Calculations on the (11-20) HgCdSTe surface (space group P3m1, No. 156) (6.5 Å slab) with DFT (PBEsol) yield an ionization potential of 5.49 eV.

With PBEsol+D3(BJ), we obtain for spinel MgIn2O4 (space group Fd-3m) an average volume per atom of 12.6 Å3/atom.

With RPBE, we obtain for the (110) surface of 3C-SiC (space group F-43m) (9.3 Å film, hydrogen-capped) a conduction band minimum below the vacuum level of 2.84 eV.

With DFT (PBEsol), we obtain for PbSn4Se5 (space group I4/mmm) an average volume per atom of 26.7 Å3/atom.

Calculations on the (110) TaNbP<sub>2</sub> surface (space group Pmm2, No. 25) (10.5 Å slab) with DFT (PBEsol) yield a specific surface energy of 2.60 J/m².

With HSE06@PBE, we obtain for InAlGa2O6 (space group R3) a calculated VBM–CBM gap of 4.59 eV.

When GeS (Pnma) is measured, the volume is 20.54 Å³/atom (diffraction). Calculations on germanium(II) sulfide (GeS) (space group R3m, No. 160) with DFT (PBE) yield an average volume per atom of 21.1 Å3/atom.

Experimentally, Al0.8Ga0.2Sb (alloy, F-43m) has a band gap of 1.49 eV (300 K, cast ingot, p-type 8.6e17 to 2.8e18 cm-3, optical). With DFT (PBE), we obtain for Zn substituting for Al (site 4 of 4) in GaAl4Sb5 (space group R3m) (1 in 16) a calculated largest spacing between adjacent energy levels near the Fermi level of 0.442 eV and a calculated HOMO-LUMO energy gap ΔE<sub>HL</sub> of 0.000 eV.